Q: What does DFT (PBEsol) give for monoclinic Ba2BiTaO6?
A: The average volume per atom is 15.5 Å³/atom.

Task: estimate the DFT (PBE) result for ZnGa2Se2Te2 (C2).
Answer: average volume per atom 28.9 Å³/atom

Q: What does DFT (PBEsol) give for W2MoN3 (R3) ((0001) in-plane biaxial strain of -0.8%)?
A: The average volume per atom is 11.4 Å³/atom.

Experiment gives Ge (Fd-3m) a volume of 22.64 Å³/atom (298 K, diffraction).
Task: estimate the DFT (PBE) result for 4H-Ge (P63/mmc).
Answer: average volume per atom 24.0 Å³/atom

Q: What does PET-MAD-S 1.6+D3(BJ) (machine-learned potential) give for HfZrNi2Sn2 (R3m) (-2% uniaxial strain along [0001])?
A: The average volume per atom is 18.4 Å³/atom.

Experiment gives unstrained Ba2SnO4 (I4/mmm) a volume of 16.17 Å³/atom (diffraction).
Task: estimate the DFT (PBEsol) result for Ruddlesden-Popper barium orthostannate ((110) in-plane biaxial strain of -1.5%).
Answer: average volume per atom 15.9 Å³/atom

Task: estimate the r2SCAN+D3(BJ) result for AuGaO2 (P4/mmm).
Answer: average volume per atom 13.0 Å³/atom

Task: estimate the DFT (r2SCAN) result for CaPbHf2O6 (Amm2) (at 10 GPa).
Answer: average volume per atom 12.7 Å³/atom

Q: What does DFT (PBE) give for Pt3NiGe2Si2 (Pm)?
A: The average volume per atom is 15.4 Å³/atom.

Q: What does DFT (PBEsol) give for TaNb5N6 (C2/m)?
A: The average volume per atom is 10.5 Å³/atom.

Task: estimate the MACE-MPA-0 (machine-learned potential) result for IGZO (R3m) ((0001) in-plane biaxial strain of -1%).
Answer: average volume per atom 12.1 Å³/atom

In experiments on Fe (Im-3m), the volume is 11.70 Å³/atom (8 K, diffraction).
Task: estimate the EAM (force field) result for bcc Fe (Im-3m).
Answer: average volume per atom 11.8 Å³/atom

Q: What does MACE-MPA-0 (machine-learned potential) give for LaRh2InSb (I4mm)?
A: The average volume per atom is 22.6 Å³/atom.

Task: estimate the DFT (PBE) result for MgCd2CuO4 (Amm2).
Answer: average volume per atom 13.9 Å³/atom

Q: What does PET-MAD-S 1.6 (machine-learned potential) give for WMo2N3 (Cmc21) (at p = 5 GPa)?
A: The average volume per atom is 9.8 Å³/atom.

Q: What does DFT (r2SCAN) give for Ge2Sb2Se2Te3 (Cm) ((100) in-plane biaxial strain of +0.75%)?
A: The average volume per atom is 30.4 Å³/atom.